According to r2SCAN meta-GGA, Nd2Co3Al9 [Cmcm] has a cell volume per atom of 16.1 A^3/atom. According to r2SCAN meta-GGA, Sc7P3 [P63mc] has a cell volume per atom of 19.8 A^3/atom. According to r2SCAN meta-GGA, tetragonal OsU2C2 [I4/mmm] has a cell volume per atom of 15.1 A^3/atom. According to r²SCAN+U, monoclinic ReNiDy2O6 [P2_1/c] has a cell volume per atom of 11.5 A^3/atom. At the HSE06 hybrid DFT level, tetragonal Cu2AgSbTe4 [I-42m] shows a cell volume per atom of 29.8 A^3/atom. At the r2SCAN meta-GGA level, tetragonal Ga3Hf2 [I4/mmm] shows a cell volume per atom of 17.8 A^3/atom. In experiments on Ga3Hf2 (Fdd2), the volume is 17.53 Å³/atom (diffraction). At the r²SCAN+rVV10 level, Tb3As2S [C2/m] shows a cell volume per atom of 23.4 A^3/atom. At the r2SCAN meta-GGA level, rhombohedral InSc2S [R-3m] shows a cell volume per atom of 20.9 A^3/atom. At the r2SCAN meta-GGA level, orthorhombic Co2Sc3Ge3 [Cmcm] shows a cell volume per atom of 16.5 A^3/atom. Experimentally, Co2Sc3Ge3 (Cmcm) has a volume of 16.76 Å³/atom (diffraction). At the r²SCANh level, tetragonal Ti2Pr2O5S2 [I4/mmm] shows a cell volume per atom of 15.8 A^3/atom. At the r²SCAN+U level, triclinic V3Fe2ZnO11 [P-1] shows a cell volume per atom of 12.3 A^3/atom. According to r²SCAN+rVV10, orthorhombic CdSeO3 [Pnma] has a cell volume per atom of 13.4 A^3/atom. As measured, it has a volume of 13.43 Å³/atom (298 K, diffraction). At the r2SCAN meta-GGA level, cubic MgO [F-43m] shows a cell volume per atom of 11.8 A^3/atom. When MgO (Fm-3m) is measured, the volume is 9.34 Å³/atom (300 K, diffraction). According to r²SCAN+rVV10, tetragonal AlHg2CuS4 [I-4] has a cell volume per atom of 21.5 A^3/atom. At the r²SCANh level, monoclinic TiZr3Ge4O12 [Pm] shows a cell volume per atom of 13.7 A^3/atom. According to r²SCAN+rVV10, tetragonal Bi4CuPr2 [P-4m2] has a cell volume per atom of 28.9 A^3/atom. According to r²SCAN+rVV10, tetragonal AuY5Te4 [I4/m] has a cell volume per atom of 28.7 A^3/atom. At the r2SCAN meta-GGA level, β-VNaO3 [Pnma] shows a cell volume per atom of 13.7 A^3/atom. In the lab, it shows a volume of 13.85 Å³/atom (diffraction). At the r²SCAN+rVV10 level, Bi3Te [Pmm2] shows a cell volume per atom of 33.7 A^3/atom. According to r²SCAN+rVV10, tetragonal BeCdTe2 [I-42d] has a cell volume per atom of 27.8 A^3/atom. According to r²SCAN+rVV10, tetragonal Sn2ZnCaAs4 [I-4] has a cell volume per atom of 28.2 A^3/atom. At the r2SCAN meta-GGA level, SiTeS [Pbcm] shows a cell volume per atom of 31.8 A^3/atom. At the r²SCAN+U level, Mg3Nb2O8 [C2/c] shows a cell volume per atom of 11.1 A^3/atom. According to r²SCAN+rVV10, tetragonal ZnNd5Se4 [I4/m] has a cell volume per atom of 26.6 A^3/atom. At the r2SCAN meta-GGA level, hexagonal Ga3Y5 [P6_3/mcm] shows a cell volume per atom of 26.5 A^3/atom. When Ga3Y5 (P4/ncc) is measured, the volume is 25.85 Å³/atom (diffraction). According to r2SCAN meta-GGA, rhombohedral Al3O7P [R3m] has a cell volume per atom of 10.1 A^3/atom. According to HSE06+D3, RbPO3 [Pnma] has a cell volume per atom of 17.1 A^3/atom. When RbPO3 (P21/c) is measured, the volume is 16.50 Å³/atom (diffraction). According to r²SCAN+rVV10, monoclinic Zn2Hg5Dy4 [P2/m] has a cell volume per atom of 23.2 A^3/atom. According to r2SCAN meta-GGA, tetragonal CuNi4Co2 [I4/mmm] has a cell volume per atom of 10.7 A^3/atom. At the r2SCAN meta-GGA level, monoclinic GaZn5Rh6 [C2/m] shows a cell volume per atom of 13.3 A^3/atom. At the r²SCAN+rVV10 level, tetragonal TlLiS [P4/nmm] shows a cell volume per atom of 21.4 A^3/atom. At the r2SCAN meta-GGA level, TlGdSe2 [R-3m] shows a cell volume per atom of 29.7 A^3/atom.